{"compound": "LaNi9In2", "space_group": "P4/mbm, No. 127", "method": "DFT-PBE", "average volume per atom [Å3/atom]": 14}
{"compound": "Ti2TaMo3", "space_group": "Cmmm, No. 65", "system": "+2% (001) biaxial strain", "method": "PET-OMAD-S (machine-learned potential)", "average volume per atom [Å3/atom]": 16}
{"compound": "RhCo2", "space_group": "C2/m, No. 12", "system": "-3% [010] uniaxial strain, lateral dimensions fixed", "method": "DFT (LDA)", "density of states N(E) averaged over approximately EF ± 0.2 eV [states/eV per atom]": 1.659, "spin polarization near the Fermi level [%]": -1.74, "largest on-site spin moment [Bohr magnetons]": 1.434}
{"compound": "InS", "space_group": "Pnnm", "system": "+3.6% biaxial strain in the (100) plane", "expt.": "unstrained InS (Pnnm): highest zone-centre phonon 317.6 cm⁻¹ (single crystal, 300 K, Raman scattering)", "method": "DFT-PBE", "remark": "without LO-TO splitting", "top zone-centre optical mode [cm-1]": 303}